DFT results

Crystal, Symmetry, System, Theory, Result, measured
Cu2S5Sr2U(010) slab, "C2/m, monoclinic", 7.8 Å thick film, HSE06, ionization potential 4.51 eV, -
Al7AuLa2, "C222, orthorhombic", "Zn_Al center (site 5 of 5), substituted fraction x = 1/21", PBEsol, cell length a 6.090 Å; lattice parameter b 6.084 Å; c-axis length 11.00 Å; average distance from the dopant site to its 5 nearest neighbors 2.539 Å; relative variation of the volume per atom -0.435 %, -
LiNbO3-type O3TiZn, -, "Mo_Ti center, substituted fraction x = 1/8", HSE06, computed width of the largest electronic gap close to E_F 1.882 eV; computed energy gap between occupied and unoccupied states 1.631 eV; cell spin magnetic moment 2 μB; largest local magnetic moment (spin contribution) 1.643 μB, undoped O3TiZn (R-3): band gap = 3.1 eV
CoSiTa4(101) slab, "P4/mcc, tetragonal", 7.7 Å thick film, PBEsol, surface energy per unit area 2.99 J/m², -
Cd4HgSe5, R3m, "(11-20) surface, 6.5 Å film", PBEsol, ionization potential 5.54 eV, -
RbZnI3, C2/m, "(001) surface, 11.7 Å film", r2SCAN, electron affinity 2.17 eV, -
2H-MoTe2, "P6_3/mmc, hexagonal", "substitutional vanadium on the Mo site, substituted fraction x = 1/8", HSE06, computed width of the largest electronic gap close to E_F 0.401 eV; computed energy gap between occupied and unoccupied states 0.286 eV; cell spin magnetic moment 1 μB; largest local magnetic moment (spin contribution) 1.425 μB, MoTe2 (P63/mmc): band gap = 0.85 eV (ionic gate spectroscopy)
MoNiTi6, "I4/mmm, tetragonal", -, r2SCAN, V/N 15.9 Å³/atom, -